Formula & Symmetry & System & Functional & Remark & Result & experiment \\
\hline
MgGeN2 & I-42d & - & r2SCAN+rVV10 & - & bulk modulus 166 GPa & - \\
orthorhombic PbLu2S4 & Pnma & - & HSE & - & calculated bandgap energy 2.9 eV & - \\
tetragonal In2AsS & P4/mmm & - & phonons alone in r2SCAN, at 300 K & - & electronic mean free path ℓ at T = 300 K from r²SCAN, with any spin–orbit coupling correction included 10.5 nm; r2SCAN electron-phonon resistivity at 300 K, SOC-corrected where applicable 16.94 uOhm cm & - \\
MgO & Fm-3m & temperature: 300 & HSE & - & maximum directional lattice thermal conductivity κ_lat at T = 300 K (BTE with HSE06 force constants) 54.32 W/m·K; mean lattice contribution to the thermal conductivity at 300 K with all elements monoisotopic (Boltzmann equation, HSE06) 61.04 W/m·K; proportion of heat-carrying phonon scattering due to 4-phonon interactions at 300 K (Peierls-Boltzmann equation, HSE06 hybrid functional) 10.6 %; phonon mean free path at 50% cumulative lattice thermal conductivity at 300 K (BTE, HSE06) 41.8 nm; 300 K lattice thermal conductivity (LTC) along a from the Peierls–Boltzmann equation using HSE06 54.32 W/m·K; lattice contribution to the thermal conductivity along b at 300 K (Boltzmann transport, HSE06 hybrid functional) 54.32 W/m·K & thermal conductivity = 42 W/(m K) (298 K) \\
orthorhombic Sc2Si & Pnma & - & G0W0@r2SCAN & - & hot-electron lifetime at 2 eV (G0W0) 3.6 fs; mean free path for inelastic scattering of 2 eV electrons at the G0W0 level 0.6 nm; mean free path for inelastic scattering of 5 eV electrons at the G0W0 level 0.2 nm; inelastic lifetime τ of 2 eV holes in the G0W0 approximation 6.0 fs; hole λ_inel (2 eV, G₀W₀) 1.2 nm & - \\
(10-10) hexagonal HfNbInC surface & P-6m2 & - & r²SCAN & - & surface energy 1.9 J/m2 & - \\
orthorhombic Ba3AlP3 & Cmce & - & r2SCAN+rVV10 & - & V/N 30 Å³/atom & volume = 30.23 Å³/atom (200 K, diffraction) \\
Nd3NTe3 & Pnma & - & HSE & 4f levels left out & calculated smallest direct gap 1.15 eV; calculated band gap with SOC 0.99 eV & - \\
NbBr4 & C2/m & (31-1) surface & r2SCAN+rVV10 & - & surface energy 0.2 J/m2 & - \\
CdZn4Se5 & I-4 & - & r²SCAN & - & bulk modulus 62 GPa & - \\
ScRhGe & Pnma & - & r²SCAN & - & maximum zone-center phonon frequency without the nonanalytic correction 280 1/cm; frequency of the lowest-lying optical mode 91 1/cm; RMS phonon frequency 187.7 1/cm & - \\
tetragonal Ag2InGaSe4 & I-4 & start: r²SCAN, carriers: electrons & G0W0@r2SCAN, with spin-orbit coupling where it matters, averaged at 300 K, over all directions & - & average electron effective mass (G0W0) 0.112 mₑ & - \\